Simulation summary

RhPd5 (010) (space group Cmmm, no. 65), 5.8 Å film by r²SCAN+D3(BJ)-ATM => workfunction 5.1 eV
ordered Hg0.25Zn0.75Se0.75Te0.25 (space group P3m1, no. 156), neutral V_Te, 32-atom cell by HSE => calculated largest gap near E_F 0.658 eV, calculated occupied-unoccupied gap 0.658 eV
Hf2Zr3TiFeSe2 (space group Cm, no. 8) by mBEEF (remark: doubtful: it includes the strain energy of another functional's geometry) => E_f -0.6 eV/atom
4H-SnS2 (space group P63mc, no. 186), Zn_Sn, 1 in 8 by HSE => calculated largest gap near E_F 0.963 eV, calculated occupied-unoccupied gap 0.000 eV, net spin magnetization integrated over the cell 2 μB, max. atomic spin moment m_s 0.216 μB; vs expt.: undoped SnS2 (4-layer polytype, P63mc): band gap = 2.22 eV (optical absorption)